r²SCAN predicts that the zirconium molybdenum vanadium silicide ZrMo2VSi4 in Pmm2 has a DOS near EF (about ±0.2 eV) of 0.568 states/eV per atom. GGA-PBEsol gives PbSi5C6 in P31m (remark: without LO-TO splitting) a highest-frequency Γ mode without LO–TO splitting of 877 cm^-1. r²SCAN gives MgScPt in Cmcm (-3% biaxial strain in the (001) plane) a DOS near EF (about ±0.2 eV) of 0.581 states/eV per atom, a ΔE vs. the undeformed cell of 19.82 meV/atom and an average in-plane stress (tensile positive) of -5.555 GPa. HSE predicts that ZrNbZn6 in P4/mmm has a volume of 16 A^3/atom. MACE-MPA-0 (machine-learned potential) predicts that Sn3Ge8Si in P3m1 has a volume of 26 A^3/atom. r²SCAN gives the silver tantalum oxide AgTaO3 in R-3 a crystal density of 8.227 g/cm^3, a mean nearest-neighbour distance of 2.022 angstrom, an a-axis length of 5.355 angstrom, a c-axis length of 16.43 angstrom and an average of the 6 shortest interatomic distances from the Ag site of 2.515 angstrom. Measurements on AgTaO3 (perovskite type) find a density of 9.244 g/cm³ (X-ray cell volume). r²SCAN predicts that intermetallic CoAuSn4 in P4/mmm has an a-axis length of 4.483 angstrom, a c-axis length of 6.618 angstrom, a crystal density of 9.124 g/cm^3, a mean nearest-neighbour distance of 2.735 angstrom and a mean bond length at the Co site for 8-fold coordination of 2.708 angstrom. HSE gives In5N2PSb2 in Cm a volume of 24 A^3/atom. GGA-PBEsol predicts that Rb3TeO3F3 in R3 (cell parameters taken from Cs3TeO3F3) has a calculated lowest direct band-gap energy E_dir of 2.466 eV. TM gives rock-salt SrO a calculated lowest direct band-gap energy E_dir of 3.233 eV. In the lab, SrO (Fm-3m) shows a smallest direct gap of 5.79 eV (NaCl type, single crystal, 2 K, direct gap at X point). HSE predicts that intermetallic CsKLiBi in R3m has a calculated lowest direct band-gap energy E_dir of 0.363 eV. MACE-MPA-0 (machine-learned potential) predicts that intermetallic HfNbAg in P4/nmm has an elastic constant C44 of 56.17 GPa, a Poisson's ratio from the Hill-averaged bulk and shear moduli of 0.331, a polycrystalline longitudinal sound velocity of 4.090 km/s, a transverse wave speed cT in a polycrystalline solid of 2.056 km/s and a Debye temperature from elastic constants of 256.6 K. GGA-PBEsol predicts that Na4H2O2BrCl in Pm (-1% uniaxial strain along [010]) has a volume of 16 A^3/atom. rVV10 gives NbF2Cl2 in P2/c (at 4.5 GPa) (remark: without LO-TO splitting) a highest-frequency Γ mode without LO–TO splitting of 517 cm^-1. GGA-PBEsol gives B5P2As2Sb in R3m a lowest zone-centre optic mode frequency (negative when imaginary) of 85.79 cm^-1, a mean electronic dielectric constant ε∞ of 10.08, an average lattice thermal conductivity at 300 K of 194.7 W/m-K, a lattice contribution to the thermal conductivity normal to the c axis at 300 K of 254.1 W/m-K, an average κL at 300 K (isotopically pure) of 220.3 W/m-K and a mean long-wavelength refractive index of 3.175. r2SCAN+D3(BJ) gives LuTiSbO6 in P312 an electron effective mass m* of 1.01 m_0. GGA-PBEsol predicts that intermetallic MgLa2Y in P4mm (under biaxial strain of -1.6% in the (001) plane) has a volume of 30 A^3/atom. GGA-PBEsol predicts that Ni3ZnAl2 in P4/mmm has an elastic constant C33 of 201.3 GPa, an elastic constant C44 of 125.2 GPa, a Drude ħω_p (rms average over x, y and z) of 6.514 eV, a basal-plane Drude plasma energy ħω_p of 6.560 eV, a ħω_p,c of 6.421 eV and a product of resistivity and electron mean free path, averaged over directions of 7.524 10⁻¹⁶ Ω m². MACE-MPA-0 (machine-learned potential) predicts that the iron nitride FeN in I4/mmm has a volume of 9 A^3/atom. Experimentally, FeN (F-43m) has a volume of 9.99 Å³/atom (diffraction). HSE gives corundum-type V2O3 in R-3c (remark: doubtful) a calculated bandgap of 1.1 eV. As measured, V2O3 (monoclinic, antiferromagnetic insulator, C2/c) has a band gap of 0.75 eV (single crystal, optical conductivity). HSE06+D3(BJ) predicts that 3R-MoS2 in R3m (+3% uniaxial strain along [11-20]) has a calculated lowest direct band-gap energy E_dir of 2.035 eV. PET-OMat-S (machine-learned potential) gives TiSi4C5 in Imm2 a bulk elastic modulus of 192 GPa. CHGNet 0.3.0 (machine-learned potential) predicts that LiRh2In in Fm-3m has a volume of 15 A^3/atom. GGA-PBEsol predicts that intermetallic Ta4Au in Fmmm (under biaxial strain of -3% in the (010) plane) has a DOS near EF (about ±0.2 eV) of 0.859 states/eV per atom, a ΔE vs. the undeformed cell of 29.37 meV/atom and an average in-plane stress (tensile positive) of -9.857 GPa. PBEsol+DMFT predicts that NaCl-type CrC has a largest local d moment surviving at long times in the paramagnet of 0.707 Bohr magnetons, a max. d-shell μ_inst of 2.025 Bohr magnetons and a QP mass enhancement of 1.743. r2SCAN+D3(BJ) gives Sn3ZnO4 in Amm2 (-1% biaxial strain in the (001) plane) a ΔE vs. the undeformed cell of 2.013 meV/atom and an average in-plane stress (tensile positive) of -1.915 GPa. BEEF-vdW gives intermetallic VRuCo2 in P4/mmm a Debye temperature from elastic constants of 545.5 K. DFT-LDA predicts that intermetallic Ca5Ga in P4/mmm has a DOS near EF (about ±0.2 eV) of 1.057 states/eV per atom. HSEsol predicts that InGaAlPAs2 in Cm (remark: doubtful: it includes the strain energy of another functional's geometry) has a mixing energy relative to Ga2AlPAs2 and In2AlPAs2 in the Cm structure of 2.223 meV/atom. rVV10 predicts that P2S3 in P-1 has a bulk elastic modulus of 20 GPa. GGA-PBEsol predicts that intermetallic Hf3ZrV4Sn4 in Amm2 has a volume of 19 A^3/atom. r2SCAN+D3(BJ) predicts that Pt2ZrTiS4Se4 in C2/m (cell parameters taken from Hf2ZrTiS4Se4) has a calculated lowest direct band-gap energy E_dir of 0.562 eV.